Crystal & Symmetry & Case & Theory & Remark & Theoretical electronic band gap [eV] & expt. \\
\hline
Pb2ScBiO6 & Fm-3m & on the lattice of Ba2ScBiO6 & r²SCAN & - & 2.2 & - \\
Hf$_8$Ni & I4/mmm & keeping the Ta$_8$Ni lattice & PBEsol & - & 0.0 & - \\
Co & P4132 & -1.5% biaxial strain in the (110) plane & HSE06 & - & 0.0 & unstrained Co (P63/mmc): band gap = 0 eV (a metal, no gap) \\
GeN$_8$Si$_2$Sn$_3$ & Cm & - & PBEsol & - & 1.1 & - \\
FeHf$_2$Mn$_3$ & R$\bar{3}$m & - & PBEsol+DMFT & - & 0.0 & - \\
RbNaMgCdBi2 & Pmm2 & - & rev-vdW-DF2 & - & 0.0 & - \\
InNb$_3$Ru$_4$ & R$\bar{3}$m & (0001) biaxial strain, ε = +1.5% & r²SCAN+D3(BJ)-ATM & - & 0.0 & - \\
Cd$_8$Mg$_2$S$_6$Se$_3$Te & Pm & P = 4 GPa & HSEsol & - & 1.7 & - \\
AsLa$_4$SnTe$_2$ & P2/m & - & mBEEF & - & 0.0 & - \\
Cu$_3$MoS$_4$ & Imm2 & - & HSE06 & doubtful & 0.2 & - \\
N$_{10}$Ta$_3$V$_3$ & Amm2 & (001) biaxial strain, ε = +1% & LAK & - & 0.9 & - \\
GaAlAsSb & Pmc21 & - & SG4 & doubtful: the gap is so narrow that the bands may be crossed or inverted & 0.1 & - \\
Sb$_2$SeTeTi$_2$ & Imm2 & - & HSE06 & - & 0.0 & - \\
Br$_2$Cl$_4$HfRb$_2$ & C2/m & - & HSE06 & - & 5.0 & - \\
Al$_3$PtTi$_2$ & Cmmm & - & TM & - & 0.0 & - \\
CdCu$_2$Se$_4$Si & Ama2 & keeping the Cu$_2$CdSiS$_4$ lattice & SCAN+rVV10 & - & 0.0 & - \\